Simulation summary

Calculations on the (111) surface of Hf7OsO16 [P1] with DFT (r2SCAN) yield a surface energy per unit area of 1.43 J m⁻².
Calculations on Mn2ScTaO6 [R3] with r²SCAN+U yield a theoretical density of 6.10 g cm⁻³ and a decomposition energy (negative if stable) of 2 meV per atom.
With r²SCAN+U+rVV10, we obtain for TlCu3O4 [P4/mmm] a formation energy from the elements of -0.67 eV per atom.
With hybrid DFT (HSE06), we obtain for BaSnN2 [R-3m] a calculated E_g^dir of 1.87 eV and a calculated band gap with SOC of 1.80 eV.
Calculations on Fr3SbTe3 [Pnma] with hybrid DFT (HSE06) yield a calculated electronic band gap of 2.23 eV.
Experiment gives Be2C (Fm-3m) a volume of 6.77 Å³/atom (diffraction). With DFT (r2SCAN), we obtain for antifluorite Be2C a volume of 6.8 A^3/atom.
With DFT (r2SCAN), we obtain for NiPt3 [P-3m1] a volume of 14.5 A^3/atom.
With DFT (r2SCAN), we obtain for SrYTe2 [R-3m] a formation energy from the elements of -1.76 eV per atom.
Calculations on TlSr2RhNb2O9 [P-3m1] with DFT (r2SCAN) yield a formation energy from the elements of -2.54 eV per atom.
With DFT (r2SCAN), we obtain for FeCo3Si4 [R3] a theoretical density of 6.71 g cm⁻³, a decomposition energy (negative if stable) of 10 meV per atom, a cohesive energy per atom of 5.10 eV per atom and a N(E_F) of 0.23 per eV per atom.
With HSE06, as a correction to r²SCAN+rVV10, we obtain for a Rb2Na4Ba6Sr3Te12(001) slab [P4/mmm] (remark: from the mean of two faces 1.6 eV apart) an ionization energy of the lowest-energy surface (HSE06) of 3.89 eV and an electron affinity χ calculated with HSE06 of 1.62 eV.
With DFT (r2SCAN), we obtain for Ba2NiTiO6 [R3m] a formation energy from the elements of -2.67 eV per atom.
Calculations on schafarzikite-type MnSb2O4 with r²SCAN+U yield a bulk elastic modulus of 47 GPa.
Calculations on Ti2Nb4N3Cl5F [P-1] with r²SCAN+D4 yield an E_exf per unit area of 11.8 meV Å⁻².
Calculations on NiCr2O7 [Pa-3] with r²SCAN+U yield a modulus of rigidity (G) of 25 GPa and a tensile modulus of 62 GPa.
With DFT (r2SCAN), we obtain for CaNbBO [Cmcm] a magnetization M of 0.00 μB per atom.
With r²SCAN+rVV10, we obtain for InCrNbO7 [P-3] a theoretical density of 4.65 g cm⁻³, a decomposition energy (negative if stable) of 64 meV per atom and a cohesive energy per atom of 5.47 eV per atom.
With the study of adsorption in HSE06 (starting from r²SCAN's structures), we obtain for a Mo3Ge2N2(0001) slab [P-6m2] a HSE06 adsorption energy of CO of 0.02 eV.
With r²SCAN+rVV10, we obtain for Ga2AlGe3As3O18 [P321] a splitting between the lowest and next conduction bands at the conduction band minimum of 3.14 eV, a minimum VB1–VB2 splitting over states near the VBM of 0.02 eV, an effective hole mass m_h* along the direction of smallest mass of 0.57 mₑ, a m_h* along the heaviest direction of 8.30 mₑ, an energy separation between the VBM and the opposite-spin valence band edge of 0.00 eV and a splitting between the top two valence bands at the VBM of 0.31 eV.
Calculations on BiSbSe3 [P2_1/c] with hybrid DFT (HSE06) yield a calculated electronic band gap of 1.33 eV.
Calculations on Hf3WC4 [Pm-3m] with DFT (r2SCAN) yield a modulus of rigidity (G) of 211 GPa and a tensile modulus of 505 GPa.
With hybrid DFT (HSE06), we obtain for Ca2OSe [Pmmn] a calculated electronic band gap of 3.20 eV.
With DFT (r2SCAN), we obtain for a Ni5Si4(001) slab [P2_1/m] (treated as non-magnetic) a vacuum work function of 4.73 eV.
With DFT (r2SCAN), we obtain for Sc3V7C8 [I4/m] a theoretical density of 4.98 g cm⁻³, a decomposition energy (negative if stable) of 14 meV per atom and a N(E_F) of 0.37 per eV per atom.